formula & symmetry & case & method & remark & result & measured \\
\hline
gamma''-FeN & - & (111) surface, non-spin-polarized & r2SCAN & - & surface energy γ 1.57 J/m2 & - \\
Rb$_{3}$SrNb$_{4}$(PO$_{4}$)$_{8}$ & C2/m, No. 12 & - & HSE06 & the magnetic order is undecided & maximum local magnetic moment 0.13 μ_B; volume magnetization μ$_{0M}$ 0.02 T & - \\
LaGeBO$_{5}$ & P3$_{1}$21, No. 152 & - & r2SCAN & - & volume per atom 12.2 A^3/atom & LaGeBO5 (P31): volume 12.23 Å³/atom (diffraction) \\
Li$_{3}$La$_{2}$(BO$_{3}$)$_{3}$ & P2$_{1}$/c, No. 14 & - & r2SCAN & - & volume per atom 10.7 A^3/atom & - \\
Ru$_{2}$WSi & P4/mmm, No. 123 & (110) surface, slab: large & r2SCAN & - & DFT-r2SCAN adsorption energy of atomic hydrogen -0.45 eV & - \\
KTP-type KSnO(AsO$_{4}$) & - & V$_{\mathrm{O}}$[0] & HSE06 & - & vacancy-induced Δμ$_{tot}$ 0.00 μ_B & - \\
alpha-CoV2O6 & C2/m & - & r2SCAN+U+rVV10 & - & formation energy per atom -2.11 eV/atom & - \\
Lu2O3 & Ia-3 & - & r2SCAN & - & rigidity modulus 75 GPa; elastic modulus (E) 195 GPa & shear modulus 69.31 GPa (Mn2O3 type, polycrystal, 293 K, 96% dense, resonance), Young's modulus 204 GPa (powder, sonic resonance) \\
scheelite-type BaMoO$_{4}$ & - & - & PBEsol & - & mean linear thermal expansion coefficient at 300 K (full QHA, PBEsol) 13.3 ppm/K; fraction of the positive contribution to thermal expansion canceled by modes with negative Grüneisen parameters at 300 K (PBEsol) 2 % & linear thermal expansion coefficient 8.53 10⁻⁶/K (powder, 298 to 1273 K, high-temperature X-ray diffraction) \\
MnGe$_{2}$Se$_{4}$ & R$\bar{3}$m, No. 166 & - & r2SCAN & - & calculated band-gap energy 0.00 eV & - \\
LiPdPb$_{4}$ & I4/mcm, No. 140 & - & r2SCAN+rVV10 & - & K$_{0}$ 51 GPa & - \\
K2NiF4-type Ba$_{2}$PbO$_{4}$ & - & - & HSE06 & - & calculated band-gap energy 2.43 eV & band gap 1.45 eV (powder, diffuse reflectance) \\
MnAl$_{15}$Sb$_{12}$As$_{4}$ & R3m, No. 160 & - & r2SCAN+rVV10 & - & K$_{0}$ 60 GPa & - \\
NiAgSn2 & P-3m1 & neutral Sn vacancy, Sn-rich & r2SCAN+rVV10 & - & ΔE$_{f}$ 2.26 eV & - \\
KNaGeO3 & Pna21 & - & HSE06 & - & calculated band-gap energy 4.97 eV & - \\
Ta$_{2}$Nb$_{3}$C$_{4}$F & Cm, No. 8 & non-spin-polarized & r2SCAN & - & formation energy per atom -0.88 eV/atom & - \\
YCu$_{2}$ScTe$_{4}$ & P2/m, No. 10 & - & r2SCAN+rVV10 & - & K$_{0}$ 50 GPa & - \\
Au$_{2}$(SeO$_{3}$)$_{2}$(SeO$_{4}$) & Cmc2$_{1}$, No. 36 & (100) surface & r2SCAN+rVV10 & - & surface energy γ 0.65 J/m2 & - \\
Y$_{2}$Cu$_{2}$O$_{5}$ & Pna2$_{1}$, No. 33 & - & r2SCAN+U & - & volume per atom 13.1 A^3/atom & volume 13.07 Å³/atom (diffraction) \\
Ti$_{2}$GeN & P6$_{3}$/mmc, No. 194 & - & r2SCAN & - & magnetization M 0.00 μ_B/atom & - \\
Pt$_{2}$S$_{3}$ & R$\bar{3}$m, No. 166 & - & r2SCAN+D4 & - & K$_{0}$ 56 GPa & - \\
BaCuSb2 & P4/nmm & - & r2SCAN+rVV10 & - & magnetization M 0.00 μ_B/atom & - \\
Fe$_{3}$Co$_{4}$ & I4/mmm, No. 139 & - & r2SCAN & - & volume per atom 11.3 A^3/atom & - \\
Ca$_{3}$Mg$_{2}$Cu$_{2}$P$_{4}$ & P$\bar{3}$m1, No. 164 & - & r2SCAN & - & magnetization M 0.00 μ_B/atom & - \\